Simulation summary

CuCo2O3(OH) (P21/m) by r2SCAN+U => ΔE vs. competing phases 18 meV atom⁻¹
hexagonal tantalum carbide (TaC) (#194) by r²SCAN => cell volume per atom 11.1 Å^3/atom [experiment: TaC (Fm-3m): volume 11.04 Å³/atom (diffraction)]
orthorhombic Nd$_{4}$B$_{4}$C$_{4}$TeSe$_{2}$ (#64) by r2SCAN+rVV10 (remark: 4f moments left out) => magnetic moment 0.00 Bohr magnetons per atom
Mo6Ni6C (Fd-3m), (311) surface, no spin by r²SCAN => specific surface energy 2.96 J/m^2
monoclinic NaHoTi$_{2}$O$_{6}$ (#11) by HSE06 (remark: 4f levels left out) => computed E$_{g}$^dir 3.91 eV, bandgap calculated with spin–orbit coupling (SOC) 3.88 eV
cubic NiRhGa$_{2}$ (#225) by r²SCAN => magnetic moment 0.00 Bohr magnetons per atom
tetragonal TaW$_{2}$Pd (#131) by r²SCAN => K$_{0}$ 264 GPa
tetragonal MnFe$_{5}$Al$_{2}$ (#115) by r²SCAN => cell volume per atom 12.5 Å^3/atom